First-principles data

compound	space group	case	theory	remark	result	measured
WGeSi	C2/c	-	DFT (PBEsol)	-	lowest zone-center optical phonon frequency (negative if imaginary) 124.2 cm⁻¹	-
BaCaSb2N2	P-4m2	-	DFT (PBEsol)	doubtful: two programs disagree under PBEsol	ωp ∥ c 1.637 eV; ρ × λ parallel to the c axis 81.20 10⁻¹⁶ Ω m²	-
BeZnPb₂As₄	I4̄2m, No. 121	-	r²SCAN+SOC	-	density of states within about 0.2 eV of the Fermi energy 0.053 states/eV per atom	-
ordered Mg₁.₇₅Zn₀.₂₅Sn	P4̄3m, No. 215	-	r2SCAN meta-GGA	without LO-TO splitting	ω_max(Γ) 286 cm⁻¹	-
Mg₃AuN	Pm3̄m, No. 221	-	DFT (PBEsol)	-	direction-averaged ωp 5.010 eV; ρ × λ (directional average) 15.33 10⁻¹⁶ Ω m²; Poisson's ratio (Hill) 0.258; longitudinal sound velocity vl (polycrystalline) 5.076 km s⁻¹; S-wave velocity of the polycrystalline material 2.901 km s⁻¹; ΘD (elastic) 388.2 K	-
MgHgZnTe₃	Pmm2, No. 25	-	DFT (PBEsol)	-	lowest zone-center optical phonon frequency (negative if imaginary) 21.75 cm⁻¹	-
CsI	Fm3̄m, No. 225	-	HSE06 hybrid DFT	-	calculated band gap Eg 4.81 eV	CsI (Pm-3m): band gap 6.2 eV
TeO₂	Fdd2, No. 43	[100]–[010] shear strain: +1.5%	DFT (PBEsol)	doubtful: it relaxed to a cell whose proportions differ from the given one's by over 8%; without LO-TO splitting	ω_max(Γ) 703 cm⁻¹	TeO2 (P41212): highest zone-centre phonon 786 cm⁻¹ (at 85 K, by Raman scattering, on a single crystal)